DFT (PBEsol) run on L12 Mg3In (Pm-3m) (remark: not checked against measurements) finished: e-ph coupling constant = 0.377, transport electron-phonon coupling constant λtr = 0.329, ωln (log-averaged phonon frequency) = 13.2 meV
DFT (r2SCAN) run on CaNi2P2 (I4/mmm) (remark: not checked against measurements) finished: e-ph coupling constant = 0.283, transport electron-phonon coupling constant λtr along a = 0.354, transport electron-phonon coupling strength λtr for current along c = 0.251, ωln (log-averaged phonon frequency) = 22.0 meV
DFT (r2SCAN) run on AuAl (P2_1/m) (remark: not checked against measurements) finished: e-ph coupling constant = 0.447, xx transport coupling constant λtr, with x parallel to a = 0.434, b-axis (yy) transport e-ph coupling constant λtr = 0.513, zz transport e-ph coupling constant λtr = 0.484, ωln (log-averaged phonon frequency) = 9.30 meV
DFT (r2SCAN) run on δ-AuSn (P63/mmc) (remark: not checked against measurements) finished: e-ph coupling constant = 0.541, transport electron-phonon coupling constant λtr along a = 0.540, transport electron-phonon coupling strength λtr for current along c = 0.634, ωln (log-averaged phonon frequency) = 6.71 meV
RPBE run on hcp Zn (P63/mmc) (remark: not checked against measurements) finished: e-ph coupling constant = 0.622, transport electron-phonon coupling constant λtr along a = 0.473, transport electron-phonon coupling strength λtr for current along c = 0.824, ωln (log-averaged phonon frequency) = 8.00 meV; vs experiment: electron–phonon coupling constant = 0.38 (by McMillan's formula, from measured Tc with mu* = 0.13)
DFT (PBEsol) run on YPd (Cmcm) (remark: not checked against measurements) finished: e-ph coupling constant = 0.265, transport electron-phonon coupling constant λtr along a = 0.275, b-axis transport EPC constant = 0.275, transport electron-phonon coupling strength λtr for current along c = 0.273, ωln (log-averaged phonon frequency) = 11.1 meV
DFT (PBEsol) run on L12 NbRu3 (Pm-3m) (remark: not checked against measurements) finished: e-ph coupling constant = 0.752, transport electron-phonon coupling constant λtr = 0.723, ωln (log-averaged phonon frequency) = 18.1 meV
DFT (r2SCAN) run on 4H-elemental silver (P6_3/mmc) (remark: not checked against measurements) finished: e-ph coupling constant = 0.149, transport electron-phonon coupling constant λtr along a = 0.140, transport electron-phonon coupling strength λtr for current along c = 0.137, ωln (log-averaged phonon frequency) = 11.9 meV; vs experiment: Ag (Fm-3m): electron–phonon coupling constant = 0.1 (point-contact (transport-like) lambda, free-electron model, point-contact spectroscopy)
r2SCAN + spin-orbit coupling run on SrAg2Si2 (I4/mmm) (remark: not checked against measurements) finished: e-ph coupling constant = 0.259, transport electron-phonon coupling constant λtr along a = 0.274, transport electron-phonon coupling strength λtr for current along c = 0.251, ωln (log-averaged phonon frequency) = 18.3 meV
DFT (PBEsol) run on cubic zirconium mononitride (remark: not checked against measurements) finished: e-ph coupling constant = 0.681, transport electron-phonon coupling constant λtr = 0.896, ωln (log-averaged phonon frequency) = 32.2 meV; vs experiment: electron–phonon coupling constant = 0.627 (by McMillan's formula from the critical temperature)
DFT (r2SCAN) run on ScOs2 (P63/mmc) (remark: not checked against measurements) finished: e-ph coupling constant = 0.962, transport electron-phonon coupling constant λtr along a = 0.933, transport electron-phonon coupling strength λtr for current along c = 0.964, ωln (log-averaged phonon frequency) = 13.3 meV; vs experiment: electron–phonon coupling constant = 0.64 (hexagonal Laves C14, MgZn2-type, by McMillan's formula, heat capacity with McMillan inversion)
RPBE run on Li2AuGa (F-43m) (remark: not checked against measurements) finished: e-ph coupling constant = 0.516, transport electron-phonon coupling constant λtr = 0.514, ωln (log-averaged phonon frequency) = 10.9 meV
DFT (PBEsol) run on RuSb (Pnma) (remark: not checked against measurements) finished: e-ph coupling constant = 0.691, transport electron-phonon coupling constant λtr along a = 0.891, b-axis transport EPC constant = 0.679, transport electron-phonon coupling strength λtr for current along c = 0.842, ωln (log-averaged phonon frequency) = 11.7 meV
DFT (r2SCAN) run on CaCu5-type SrCu5 (remark: not checked against measurements) finished: e-ph coupling constant = 0.308, transport electron-phonon coupling constant λtr along a = 0.283, transport electron-phonon coupling strength λtr for current along c = 0.336, ωln (log-averaged phonon frequency) = 13.5 meV
RPBE run on B2 RhZn (remark: not checked against measurements) finished: e-ph coupling constant = 0.217, transport electron-phonon coupling constant λtr = 0.225, ωln (log-averaged phonon frequency) = 12.8 meV
DFT (r2SCAN) run on MoPt2-type VNi2 (remark: not checked against measurements) finished: e-ph coupling constant = 0.394, transport electron-phonon coupling constant λtr along a = 0.533, b-axis transport EPC constant = 0.388, transport electron-phonon coupling strength λtr for current along c = 0.439, ωln (log-averaged phonon frequency) = 22.2 meV